Simulation summary

Ga4P2AsSb (Cm) by DFT-r2SCAN → average volume per atom 22.9 Å³/atom
W2SiGeO8 (Pm) by DFT-PBE → average volume per atom 10.1 Å³/atom
PdNiGeSi (Pm), +4.5% biaxial strain in the (001) plane by PET-OMat-S (machine-learned potential) → average volume per atom 14.9 Å³/atom
Fe$_2$GeO$_4$ (Fd$\bar{3}$m), +2.4% biaxial strain in the (110) plane by DFT-PBEsol → average volume per atom 10.6 Å³/atom [expt.: unstrained Fe2GeO4 (Fd-3m): volume 10.63 Å³/atom (diffraction)]
AsIn$_2$P (P3m1), +3% biaxial strain in the (0001) plane by PET-OMat-S+D3(BJ) (machine-learned potential) → average volume per atom 28.2 Å³/atom
Co2ZrSi6 (P-3m1), -1% biaxial strain in the (11-20) plane by DFT-PBEsol → average volume per atom 14.3 Å³/atom
In4Te2SeS (Cm), -0.75% biaxial strain in the (100) plane by DFT-PBE → average volume per atom 30.8 Å³/atom
Cd$_3$SeTe$_2$ (P3m1) by bond-order (force field) → average volume per atom 31.7 Å³/atom